DFT results

intermetallic Nb₃Cr [P4/mmm] by HSE → N(E) within ~0.2 eV of E_F 0.825 states/eV per atom, average v_F 5.632 10⁵ m/s
intermetallic Zr₂Mo₃Ir [R3̄m], [112̄0]–[11̄00] shear strain: +4.5% by r²SCAN → mean nearest-neighbour distance 2.732 angstrom, smallest first-neighbour distance of zirconium 2.988 angstrom, d_max from Zr to its first coordination shell 3.447 angstrom
CdSiN₂ [I4̄2d] by SCAN+rVV10 → average volume per atom 12 Å³/atom
RbAgBr₂ (rubidium silver bromide) [R3̄m] by r²SCAN → calculated E_g^dir 2.858 eV
Na₂CuPS₄ [I4̄2m] by GGA-PBEsol (remark: doubtful) → effective mass of electrons 0.55 m₀
Ba₂Al₃GaO₈ (barium aluminum gallium oxide) [P1] by HSE → bulk elastic modulus 86 GPa
zircon-type ScVO4 [I41/amd] by AM05 → calculated bandgap energy 2.6 eV [experimental value: optical gap = 3.49 eV (77 K, lowest band of the luminescence excitation spectrum)]
intermetallic Ta₃In [P4/mmm] by PBEsol+SOC → calculated bandgap energy 0.0 eV
CsTiO₆Cl [P312], under biaxial strain of -1.2% in the (0001) plane by HSE → calculated bandgap energy 2.9 eV
Sr₄P₂HBr [R3̄m] by r²SCAN → volumetric mass density 3.506 g/cc, mean nearest-neighbour distance 3.039 angstrom, unit-cell parameter a 4.435 angstrom, c 41.15 angstrom, average of the 6 shortest interatomic distances from the P site 2.991 angstrom
Sc3MoRu4 [P4/mmm] by SevenNet-0 (machine-learned potential) → modulus of rigidity (Hill average) 42.64 GPa, E_Hill 118.6 GPa, single-crystal elastic constant C11 243.8 GPa, single-crystal elastic constant C12 152.3 GPa, single-crystal elastic constant C13 150.3 GPa, single-crystal elastic constant C33 242.6 GPa
LiCa₂AgBr₆ (lithium calcium silver bromide) [R3], +4.5% strain along [11̄00], no Poisson relaxation by r²SCAN → ΔE vs. the undeformed cell 6.706 meV atom⁻¹, applied uniaxial stress (σ > 0 for tension) 1.587 GPa